First-principles data

crystal	space group	theory	result	experiment
Ba3SrI4F4	P4mm	r2SCAN	volume per atom 28.8 A^3/atom	-
K2TeCl2F4	I4/mmm	r2SCAN+rVV10	magnetization M 0.00 μB/atom	-
RbNaBe2F6	P-1	r2SCAN	formation energy from the elements -3.33 eV per atom	-
CaFe2O4 (calcium ferrite)	R3m	r2SCAN	largest site-resolved magnetic moment 3.82 Bohr magnetons; μ0M 0.69 T; energy gain of the FM state over the most stable alternative spin configuration -145 meV per magnetic atom	CaFe2O4 (Pnma): ordered moment 4 μB (for Fe, 4.2 K)
defect chalcopyrite zinc indium selenide	-	an optimally tuned hybrid (PBE-based)	tuned short-range exact-exchange admixture 31.1 %; quadratic spread of the Wannier function used to tune the functional 2.61 Å²	-
BiAlSe3	Ama2	r2SCAN+rVV10	calculated electronic band gap 1.92 eV	-
EuThB4C4	P4/m	r2SCAN	magnetization M 0.00 μB/atom	-
MnAu4	P-3m1	r2SCAN	volumetric mass density 16.26 g/cm3; energy above the lowest-energy combination of other phases 120 meV/atom; E_coh per atom 3.46 eV per atom; DOS at the Fermi level 0.35 per eV per atom	MnAu4 (ordered tetragonal, I4/m): density 16.7 g/cm³
YBC	Cmcm	r2SCAN	K0 126 GPa	-
V2O2F	C2/m	r2SCAN+rVV10	DOS at the Fermi level 0.13 per eV per atom	-
Rb3AgO2	C2/c	r2SCAN	volume per atom 26.0 A^3/atom	Rb3AgO2 (P212121): volume 24.55 Å³/atom (diffraction)
Co4U2O9	P3c1	r2SCAN+U	volume per atom 12.2 A^3/atom	-
GdZnIn	P63mc	PBE	volumetric mass density 7.93 g/cm3; energy above the lowest-energy combination of other phases -40 meV/atom; E_coh per atom 2.84 eV per atom; DOS at the Fermi level 0.16 per eV per atom	-
NaMgSb	P4/nmm	r2SCAN+rVV10	calculated lowest direct bandgap 1.61 eV	-
Rb2MoSe4	Pnma	HSE06	calculated lowest direct bandgap 1.57 eV	-
Ti2FeRhSb2	R3m	r2SCAN	largest site-resolved magnetic moment 1.93 Bohr magnetons; μ0M 0.00 T; magnitude of the spin polarisation P at the Fermi energy 0.0 %; energy gain of the FM state over the most stable alternative spin configuration -4 meV per magnetic atom	-
CrSeS	C2/m	r2SCAN	calculated electronic band gap 0.30 eV	-
ScGa4	Imma	r2SCAN	formation energy from the elements -0.34 eV per atom	-
scheelite RbRuO4	-	r2SCAN+rVV10	largest site-resolved magnetic moment 0.37 Bohr magnetons; μ0M 0.00 T	-
KYSe2	P63/mmc	r2SCAN	magnetization M 0.00 μB/atom	-
Au7P10I	P-31m	HSE06	calculated electronic band gap 0.95 eV	-
Sr2MnRuO6	I4/m	r2SCAN+rVV10	volume per atom 11.7 A^3/atom	-
Pb2ZrSnO6	R3	r2SCANh	formation energy from the elements -2.15 eV per atom	-
CuAu-type In0.5Ga0.5As	-	HSE06	calculated lowest direct bandgap 0.63 eV	In0.5Ga0.5As (alloy, F-43m): band gap 0.75 eV
AgAuSe3	C2/c	r2SCAN+rVV10	formation energy from the elements 0.08 eV per atom	-
SrNb3O6	Immm	r2SCAN	magnetization M 0.06 μB/atom	-
CaLa2Te4	I-42d	r2SCAN+rVV10	calculated electronic band gap 1.54 eV	-
SrGe2S5	Fdd2	r2SCAN	volumetric mass density 3.43 g/cm3; E_coh per atom 3.90 eV per atom	-
TbRhBi	P63mc	r2SCAN	formation energy from the elements -0.81 eV per atom	-
ThO2	P-62m	r2SCAN+rVV10	calculated electronic band gap 2.85 eV	ThO2 (fluorite (cubic), Fm-3m): band gap 5.4 eV (single crystal, spectroscopic ellipsometry)
LiFeSi	P21/m	r2SCAN	magnetization M 0.00 μB/atom	-
ZnBe2N2	Immm	BEEF-vdW	formation energy from the elements -0.61 eV per atom	-